DFT results

Formula	Symmetry	System	experimental value	Functional	Remark	Result
Mo4AlSe8	F-43m	-	-	GGA-PBEsol	-	formation energy -0.7 eV per atom
RuCo₂Ni₂Si₁₀	R3m, no. 160	under uniaxial strain of -1.5% in the [1-100] direction	-	GGA-PBE	-	theoretical band gap 0.0 eV
Na₂Mn₂PAs	P4mm, no. 99	-	-	MACE-MPA-0 (machine-learned potential)	doubtful: it relaxed to a cell whose proportions differ from the given one's by over 8%	lowest ω_opt(Γ) (< 0 if imaginary) 121.8 cm-1
CuCoV₂O₇	C2, no. 5	-	-	PBE+U	-	magnetic moment per atom 0.0 Bohr magnetons per atom
alpha-quartz SiO2	P3121	-3% biaxial strain in the (0001) plane	-	MS2	-	elastic strain energy 7.733 meV per atom; average in-plane normal stress (+ tensile, − compressive) -2.877 GPa
α-MgH₂	P4₂/mnm, no. 136	-	volume = 10.27 Å³/atom (diffraction)	GGA-PBE	-	average volume per atom 10 Å³ per atom
Ta₄GeC₃	P-43m, no. 215	-	-	GGA-PBEsol	-	DOS within ~0.2 eV of EF 0.371 states/eV per atom
cubic MoC	-	-	-	GGA-PBEsol	-	average volume per atom 10 Å³ per atom
Fe₇Co	Cmmm, no. 65	[010], [001] shear strain component = +1.2%	-	PET-OMat-S (machine-learned potential)	-	elastic strain energy 0.281 meV per atom; τ_shear 0.674 GPa
In₂GaAlO₆	P-6m2, no. 187	-	-	DFT-LDA	-	harmonic mean of the directional hole effective masses 1.835 m_e
PdAg2Cu3Sn2	Pm	-	-	revTPSS	doubtful: it includes the strain energy of another functional's geometry	formation energy -0.1 eV per atom
AlBN2	P3m1	-4.5% biaxial strain in the (0001) plane	-	GW (G₀W₀@PBEsol)	-	theoretical smallest direct gap 5.847 eV